Calculated properties

* K3NaN4Cl2 (Cm): GGA-PBEsol density of states within about 0.2 eV of the Fermi level 0.528 states/eV per atom
* TaPd$_2$ (#63), +0.8% biaxial strain in the (001) plane: LDA volume 15.3 Å³ per atom [experiment: unstrained TaPd2 (Immm): volume = 15.36 Å³/atom (diffraction)]
* B$_5$N$_3$Sb$_2$ (#44): r²SCAN reflectance at 589 nm 62.03 %, extinction coefficient at 589 nm 2.930, refractive index at 193 nm 1.802, extinction coefficient at 193 nm 1.817
* Cd2HgSe3 (Cc), +1.5% biaxial strain in the (001) plane, other dimensions held: HSE calculated smallest direct gap 0.832 eV, energy relative to the unstrained cell 4.173 meV/atom, mean in-plane stress, positive in tension 1.620 GPa
* ZrTiS$_4$Br$_3$Cl (#1): vdW-DF-C09 volume 23.8 Å³ per atom
* TaNbCo (#69): LDA (remark: doubtful: it includes the strain energy of another functional's geometry) formation energy -0.24 eV per atom
* La$_2$AuCuGe$_2$ (#187): SOGGA volume 22.0 Å³ per atom
* CdMg$_2$O$_3$ (#156): HSE volume 13.3 Å³ per atom
* Be$_2$CdZnSe$_4$ (#160): GGA-PBEsol lowest optical phonon at the zone centre (negative if imaginary) 37.56 cm⁻¹, mean electronic relative permittivity 6.886, long-wavelength refractive index (mean over directions) 2.624, birefringence (extraordinary less ordinary index) 0.082
* L12 PdCu$_3$ (#221), at 3 GPa: HSE density of states within about 0.2 eV of the Fermi level 0.280 states/eV per atom, mean Fermi velocity 9.214 10⁵ m/s
* BaLaAg2Sb2 (P-3m1): PET-MAD-S 1.6 (machine-learned potential) volume 29.5 Å³ per atom
* KAgF$_6$ (#166), at 4.5 GPa: LDA static dielectric constant 5.3
* strontium diazenide (#139): GAM calculated band gap 0.00 eV
* CaLaAuCu (#38): r²SCAN (remark: without LO-TO splitting) highest zone-center phonon frequency 189 cm⁻¹
* NbAg$_4$ (#87), -3% biaxial strain in the (001) plane, other dimensions held: HSE (remark: without LO-TO splitting) highest zone-center phonon frequency 206 cm⁻¹
* Al$_7$P$_2$As$_4$Sb (#160): PET-OMAD-S (machine-learned potential) (remark: without LO-TO splitting) highest zone-center phonon frequency 437 cm⁻¹